Task: estimate the BEEF-vdW result for K2ZnSn2Se6 (P4/ncc).
Answer: a-axis lattice constant 8.482 Å and lattice constant c 20.017 Å
As measured, K2ZnSn2Se6 (P4/ncc) has a = 8.151, c = 19.57 Å (293 K, diffraction).

Q: What does SCAN give for silver tungstate (Ag2WO4) (Pnn2)?
A: The E_f is -1.38 eV atom⁻¹.
Measurements on Ag2WO4 (phase not stated) find a formation enthalpy of -221.2 kcal/mol (298 K).

Task: estimate the LDA result for half-Heusler zirconium nickel tin.
Answer: a-axis lattice constant 6.015 Å
As measured, it has a = 6.099 Å (diffraction).

Task: estimate the RPBE result for MnGa4 (Im-3m).
Answer: E_f -0.17 eV atom⁻¹